Computed values

compound, symmetry, system, theory, remark, result, lab value
ordered Ge0.9Sn0.1, R3m, "neutral germanium-site vacancy (V_Ge) (site 5 of 9), 30-atom supercell", DFT (PBEsol), -, mean outward displacement of first-shell atoms from the defect site -0.373 Å; largest displacement of a host atom 0.543 Å, -
HfSeTe, Cm, "2D form, layer number N = 1", PBE+D3(BJ), -, cleaving energy 0.45 J m-2, -
Co3NiCu, Imm2, "(010) face, 3.5 Å thick", DFT (PBE), -, surface formation energy 2.15 J m-2, -
MgAl7P8, Fmm2, near pair, PBE+D3(BJ), doubtful: it includes the strain energy of another functional's geometry, defect–defect interaction energy (negative if attractive) 0.035 eV, -
γ-GaSe, R3m, "sheet, 3 layers", PBE+D3(BJ), -, cleaving energy 0.31 J m-2, -
InGa2Al3P6, Cm, -, DFT (PBEsol), -, lattice constant a 14.51 Å; b 3.899 Å; c-axis lattice parameter 9.294 Å, -
Ca3CdO4, P4/mmm, "(110) surface, 4.8 Å film", SevenNet-l3i5 (machine-learned potential), -, surface formation energy 0.59 J m-2, -
PtPd3Te4Se4, P3m1, "Cl substituting for Se (site 2 of 4), 1 in 12", DFT (PBE), -, "lattice constant a 3.949 Å; c-axis lattice parameter 20.45 Å; doped-site bond distance d_avg, averaged over the 3 nearest neighbours 2.717 Å; relative variation of the volume per atom 0.716 %", -
rhombohedral Ca3SiO5, R3m, "N substituting for O (site 6 of 9), 1 in 15", HSE06 hybrid DFT, -, computed largest gap near EF 4.218 eV; computed energy separation between the highest filled and lowest empty states 0.000 eV; net spin magnetic moment per cell 1 μ_B; highest spin moment of any atom 0.547 μ_B, -
Ta2O5, Cmmm, "(010) face, 6.5 Å thick", DFT-LDA, -, VBM depth below vacuum 5.92 eV, -
Ge2SiC, P3m1, "(11-20) face, 5.2 Å thick", DFT (PBEsol), -, surface formation energy 0.71 J m-2, -
SrZn2N2, P2/m, "(110) surface, 10.2 Å film", DFT (PBEsol), doubtful: the gap is so narrow that the bands may be crossed or inverted, computed smallest direct gap 0.017 eV, bulk SrZn2N2 (P-3m1): band gap = 1.6 eV (powder)